CaVB4 (P6/mmm) | r2SCAN+rVV10 | theoretical VBM–CBM gap: 0.00 eV
cubic antiperovskite Ca3GeO (Pm-3m), [001] axis strained by +1.5%, remaining dimensions unchanged | DFT-PBEsol | theoretical VBM–CBM gap: 0.00 eV; vs experiment: Ca3GeO (Imma): optical gap = 0.8 eV (from a Tauc plot for a direct gap, at room temperature, by diffuse reflectance, on a pressed powder)
Co3GaAl2 (P4/mmm) | HSEsol | theoretical VBM–CBM gap: 0.00 eV
P2OS2 (Cmc2_1), at the lattice parameters of As2OS2 | r2SCAN+D3(BJ) | theoretical VBM–CBM gap: 0.89 eV
KLiHgSe2 (I-4m2) | evGW0@r2SCAN | theoretical VBM–CBM gap: 1.72 eV
silicon(IV) sulfide (I4/mcm) | DFT-PBEsol | theoretical VBM–CBM gap: 0.00 eV
indium monochloride (P6_3/mmc) | DFT-r2SCAN | theoretical VBM–CBM gap: 2.66 eV
Sc3YAl2N6 (P-3m1) | LAK | theoretical VBM–CBM gap: 0.75 eV